Simulation summary

When ThNi2H2 (thorium nickel hydride) (space group #191) is calculated with r2SCAN+rVV10, the average volume per atom is 11.2 Å3/atom. Experiment gives it a volume of 10.25 Å³/atom (diffraction).
When intermetallic Tm3Ni2In4 (space group #164) is calculated with r2SCAN, the average volume per atom is 21.3 Å3/atom.